First-principles data

Compound, Space group, Case, experiment, Functional, Result
CaPd2Ge2, I4/mmm, (001)-plane biaxial strain: -1.5%, "unstrained CaPd2Ge2 (ThCr2Si2-type tetragonal, I4/mmm): a = 4.322, c = 9.967 Å (300 K, powder XRD)", r²SCAN, unit-cell parameter a 4.225 Å; lattice constant c 10.37 Å; ρ 7.147 g/cm^3; mean nearest-neighbour (NN) spacing 2.648 Å; shortest Ge nearest-neighbour distance 2.500 Å; maximum first-shell bond length around germanium 2.509 Å
WRuN, P4/nmm, -, -, r²SCAN, unit-cell parameter a 2.815 Å; lattice constant c 8.706 Å; ρ 14.39 g/cm^3; mean nearest-neighbour (NN) spacing 2.302 Å; shortest N nearest-neighbour distance 2.116 Å; maximum first-shell bond length around nitrogen 2.222 Å
Ta2NbAsO10, Amm2, (001)-plane biaxial strain: +3%, -, PBE, unit-cell parameter a 7.234 Å; unit-cell edge length b 7.245 Å; lattice constant c 9.106 Å; ρ 4.800 g/cm^3; mean nearest-neighbour (NN) spacing 1.830 Å; shortest O nearest-neighbour distance 1.726 Å
Ta2NbWAl12, Pmmm, -, -, PBEsol, unit-cell parameter a 3.829 Å; unit-cell edge length b 7.616 Å; lattice constant c 8.452 Å; ρ 6.484 g/cm^3; mean nearest-neighbour (NN) spacing 2.695 Å; shortest W nearest-neighbour distance 2.679 Å
beta-In2Se3, R-3m, +1.5% biaxial strain in the (0001) plane, "unstrained In2Se3 (hexagonal): density = 5.8 g/cm³ (298 K); unstrained In2Se3 (α (rhombohedral, R), R-3m): a = 4.025, c = 28.762 Å", PBE+D3(BJ), unit-cell parameter a 4.030 Å; lattice constant c 26.78 Å; ρ 6.171 g/cm^3; mean nearest-neighbour (NN) spacing 2.731 Å; shortest Se nearest-neighbour distance 2.674 Å; maximum first-shell bond length around selenium 2.960 Å
cubic SrTiO3, Pm-3m, under an applied pressure of 5 GPa, "SrTiO3 (cubic, Pm-3m) at ambient pressure: density = 5.11 g/cm³; SrTiO3 (perovskite, Pm-3m) at ambient pressure: a = 3.905 Å (298 K, cubic or pseudocubic cell)", PBEsol, unit-cell parameter a 3.863 Å; ρ 5.286 g/cm^3; mean nearest-neighbour (NN) spacing 2.091 Å; shortest Sr nearest-neighbour distance 2.731 Å; maximum first-shell bond length around strontium 2.731 Å; relative change in volume ΔV/V0 -2.517 %
ZnGeN2, R3m, -, -, PBEsol, unit-cell parameter a 3.186 Å; lattice constant c 15.76 Å; ρ 5.968 g/cm^3; mean nearest-neighbour (NN) spacing 1.880 Å; shortest Zn nearest-neighbour distance 1.955 Å; maximum first-shell bond length around zinc 2.078 Å
Pd2Si, Pnnm, at 5 GPa, Pd2Si (P-62m) at ambient pressure: density = 9.59 g/cm³, r²SCAN, unit-cell parameter a 4.272 Å; unit-cell edge length b 7.243 Å; lattice constant c 2.806 Å; ρ 9.216 g/cm^3; mean nearest-neighbour (NN) spacing 2.424 Å; shortest Si nearest-neighbour distance 2.424 Å